Computed values

formula	symmetry	system	functional	remark	result	measured
ordered WSe₁.₅S₀.₅	-	arsenic dopant on a sulfur site in a sheet, dopant: As, 25%	DFT (PBEsol)	doubtful: the moment doesn't fit the electron count, so bands are partly filled on this k-mesh	theoretical largest Eg near the Fermi energy 1.470 eV; theoretical energy gap between occupied and unoccupied states 0.000 eV	-
double perovskite AlO₆Sr₂Ta	-	neutral aluminum antisite on the tantalum site, supercell size: 40 atoms	LAK	-	theoretical largest Eg near the Fermi energy 4.086 eV; theoretical energy gap between occupied and unoccupied states 0.000 eV	-
InGaN2	R3m	-	PBE0@PBE	-	theoretical largest Eg near the Fermi energy 1.831 eV; theoretical energy gap between occupied and unoccupied states 1.831 eV	In0.5Ga0.5N (alloy, wurtzite, P63mc): band gap 1.75 eV (film, 295 K, optical absorption)
orthorhombic GeO₈Si₂Sn	Cmm2, No. 35	neutral germanium antisite on the silicon site (site 1 of 2), supercell size: 24 atoms	HSE06@PBE	-	theoretical largest Eg near the Fermi energy 4.308 eV; theoretical energy gap between occupied and unoccupied states 4.308 eV	-
LiGaTe2	P-4m2	neutral Te interstitial, 32-atom cell	HSE06@PBE	-	theoretical largest Eg near the Fermi energy 1.242 eV; theoretical energy gap between occupied and unoccupied states 1.242 eV	undoped LiGaTe2 (chalcopyrite, I-42d): band gap 2.31 eV
trigonal Al₂As₃Ga	P3m1, No. 156	biaxially strained by +1% in the (0001) plane ({111} in cubic notation)	DFT (PBEsol)	-	theoretical largest Eg near the Fermi energy 0.872 eV; theoretical energy gap between occupied and unoccupied states 0.872 eV	-
rhombohedral CNiO₃	R-3c, No. 167	neutral hydrogen at an interstitial site, supercell size: 40 atoms	DFT (PBEsol)	doubtful	theoretical largest Eg near the Fermi energy 1.272 eV	-
2H-S₂Sn	-	antimony dopant on a tin site, substituted fraction x = 1/9	PBE+D3	doubtful	theoretical largest Eg near the Fermi energy 0.285 eV	undoped S2Sn (P-3m1): band gap 2.34 eV (indirect absorption edge at 5-300 K)